Computed values

[PBEsol] mercury(II) telluride (HgTe) in P63/mmc, at 2 gigapascals (remark: doubtful: the k-mesh, or the interpolation on it, may be too coarse): a = 4.824 Å, lattice parameter c = 6.346 Å, average nearest-neighbor distance = 2.785 Å, d_min(Te–first shell) = 2.785 Å, d_max from Te to its first coordination shell = 2.785 Å
[PET-OMat-S (machine-learned potential)] AgHgIS in Pmma, +0.8% (001) biaxial strain: cell volume per atom = 31 Å3/atom; vs lab value: unstrained AgHgIS (Pmma): volume 29.06 Å³/atom (diffraction)
[SevenNet-0+D3(BJ) (machine-learned potential)] BiCdFO2 in P21/m: B_0 = 39 GPa
[r2SCAN] ordered Hf2TiSi0.5Ge1.5 in Amm2, [100] axis strained uniaxially by +2.4%: N(E) within ~0.2 eV of E_F = 0.774 states/eV per atom, E_strained − E_unstrained = 5.861 meV per atom, uniaxial stress (+ tensile, − compressive) = 4.246 GPa
[SevenNet-l3i5 (machine-learned potential)] Ni3Sr2 in P-3m1 (remark: without LO-TO splitting): highest Γ-point phonon frequency = 249 cm⁻¹
[LAK] NbO6Sr2Ti in Fm-3m: calculated bandgap energy = 0.0 eV
[PBEsol] AgBaScSe3 in P21/m, under biaxial strain of +1.6% in the (001) plane, other dimensions fixed: electron band mass = 0.52 m_0
[LDA] FeRh2Al in P4/mmm, spins 120° spiral: magnetic moment = 0.0 μ_B/atom
[HSE06] inverse perovskite InNSc3, at 1.5 gigapascals: N(E) within ~0.2 eV of E_F = 0.376 states/eV per atom
[TPSSh] Ba5Bi2OSe in P4/mmm: calculated bandgap energy = 1.0 eV
[MS1] Co7Ge in Pmm2: magnetic moment = 1.4 μ_B/atom
[PBEsol] CoIr2W in Amm2: N(E) within ~0.2 eV of E_F = 0.674 states/eV per atom, spin polarization around the Fermi energy = 3.85 %, maximum site-projected spin moment = 0.482 μB, total energy with respect to the Cmcm structure = 11.41 meV per atom
[r2SCAN] Ca2CdIn6 in P-3m1 (remark: without LO-TO splitting): highest Γ-point phonon frequency = 164 cm⁻¹
[WC] Ba2NiF6 in P-3m1: maximum site-projected spin moment = 1.638 μB; vs lab value: Ba2NiF6 (tetragonal, I4/mmm): ordered moment 1.9 μB (for Ni, 4.2 K)
[HSE06+D3(BJ)] C2H12F6N6Ti in C2/m: cell volume per atom = 10 Å3/atom
[vdW-DF2] monoclinic CBr4 in C2/c, at 6 GPa: electron band mass = 1.64 m_0
[PBEsol] 9R-BaRuO3 in R-3m, +0.75% uniaxial strain along [1-100]: cell volume per atom = 13 Å3/atom; vs lab value: unstrained BaRuO3 (R-3m): volume 13.78 Å³/atom (diffraction)
[r2SCAN] MgSSeSn, 2D form, under an in-plane biaxial strain of +0.75%: electron band mass = 0.22 m_0
[rev-vdW-DF2] ordered Hf0.5Zr0.5S0.5Te0.5Se in Pm, -1.5% (100) biaxial strain: cell volume per atom = 25 Å3/atom
[GAM] GaNbO8Pb4 in Cmmm, at 2 gigapascals: calculated bandgap energy = 1.9 eV
[HSE12s] epsilon-indium(II) selenide, [11-20] axis strained uniaxially by +2.4%: calculated bandgap energy = 1.1 eV; vs lab value: unstrained InSe (P-6m2): band gap 1.31 eV (4 K, near-band-edge photoluminescence peak)
[PBEsol] Ce2Pt4Sn3Zn in P-4m2, -2.25% (110) biaxial strain: magnetic moment = 0.2 μ_B/atom
[MACE-MPA-0 (machine-learned potential)] AlPd7 in I4/mmm, -1.6% (001) biaxial strain: cell volume per atom = 15 Å3/atom
[TM] BiSSn in C2/m, at 1.5 gigapascals: N(E) within ~0.2 eV of E_F = 0.228 states/eV per atom